Computed values

According to WC+SOC, CoPt [Pm-3m] has an average DOS within approximately ±0.2 eV of the Fermi level of 1.610 states/eV per atom, an average Fermi velocity of 2.127 10⁵ m/s and a largest single-site spin moment (m_max) of 1.914 μB. Experimentally, CoPt (P4/mmm) has an ordered moment of 1.7 μB (powder, for Co, neutron diffraction).